SrSF in C2/m, #12
functional: r²SCAN
CBM effective mass: 2.51 m₀

Zn2Sn2S2TeSe in Pm, #6
functional: rev-vdW-DF2
hole effective mass (harmonic mean over directions): 0.188 m₀

LaPtN (lanthanum platinum nitride) in P42/mmc, #131
functional: MACE-MPA-0 (machine-learned potential)
lowest Γ-point phonon frequency excluding acoustic modes (imaginary reported as negative): -52.88 cm^-1

SnSi4 in R-3m, on the lattice of GeSi4
functional: PBEsol
density of electronic states g(E) within roughly 0.2 eV on either side of the Fermi level: 0.106 states/eV per atom

LaYPd2 in Amm2
functional: PBEsol
B0: 83 GPa

In2MgSiO6 in R-3, #148
functional: r²SCAN
static relative permittivity: 22

intermetallic Ir4Co in R-3m, #166
functional: r²SCAN
a-axis length: 2.696 Å
c-axis lattice parameter: 32.55 Å
density: 20.13 g/cm3
average distance from each atom to its closest neighbor: 2.632 Å

K3Cu3P2 (potassium copper phosphide) in R-3m, #166, P = 4 GPa
functional: PBEsol
lowest Γ-point phonon frequency excluding acoustic modes (imaginary reported as negative): 102.6 cm^-1

AuVS2 (gold vanadium sulfide) in R-3m, #166
functional: PBEsol
mean atomic volume: 16 Å³ per atom
expt.: AuVS2 (P63/mmc): volume 16.49 Å³/atom (diffraction)

Au3Cu in Pm-3m, -4.5% uniaxial strain along [111], other dimensions held
functional: r2SCAN+D3(BJ)
strain energy Es: 26.09 meV per atom
applied uniaxial stress (σ > 0 for tension): -12.66 GPa

InNbO4 (indium orthoniobate) in P2/c, #13
functional: HSE06
computed band gap: 4.9 eV

intermetallic YZrZn2 in Amm2, #38
functional: r2SCAN+SOC
remark: doubtful: it includes the strain energy of another functional's geometry
heat of formation: -0.3 eV atom⁻¹

ZnCd2Se3 in Cc
functional: r2SCAN+D4
remark: doubtful
average ε∞: 6.553
mean long-wavelength refractive index: 2.560

Rh2In3 in P-3m1, -1.6% uniaxial strain along [0001]
functional: PBEsol+DMFT
largest paramagnetic-state d-shell local moment at long times: 0.069 μ_B
largest instantaneous d-shell magnetic moment: 1.130 μ_B
quasiparticle mass enhancement: 1.080

InCuTeS in Cc, #9
functional: optB88-vdW
remark: doubtful: it includes the strain energy of another functional's geometry
mixing energy relative to CuInS2 and CuInTe2 in the I-42d structure: 20.29 meV per atom

intermetallic TiZr2 in I4/mmm, #139
functional: optB86b-vdW
density of electronic states g(E) within roughly 0.2 eV on either side of the Fermi level: 1.495 states/eV per atom
⟨vF⟩: 2.767 10⁵ m/s

CuPN2 in I-42d, #122, under uniaxial strain of +2.4% in the [001] direction
functional: r²SCAN
strain energy Es: 3.755 meV per atom
applied uniaxial stress (σ > 0 for tension): 5.520 GPa

MgAl2HfO6 (magnesium aluminum hafnium oxide) in R3, #146
functional: mBEEF
heat of formation: -3.4 eV atom⁻¹

Cu2Sn2AsBiSb2 in C2, #5
functional: LDA
remark: doubtful: it relaxed to a cell whose proportions differ from the given one's by over 8%; without LO-TO splitting
highest phonon wavenumber at q = 0 (without LO–TO splitting): 266 cm^-1

CdTa2O6 in Imm2
functional: LDA
computed direct gap Eg,dir: 2.638 eV

HgPtCl6 (mercury platinum chloride) in C2/m, #12
functional: HSE06+D3
computed band gap: 2.6 eV

Sc2S2O6ClF in Pm, #6
functional: SevenNet-l3i5+D3(BJ) (machine-learned potential)
heat of formation: -2.3 eV atom⁻¹

Sn3Si2Ge4C3 in Cm, #8
functional: SevenNet-l3i5 (machine-learned potential)
B0: 88 GPa

TlKCl2 in R-3m
functional: PBEsol
mean atomic volume: 31 Å³ per atom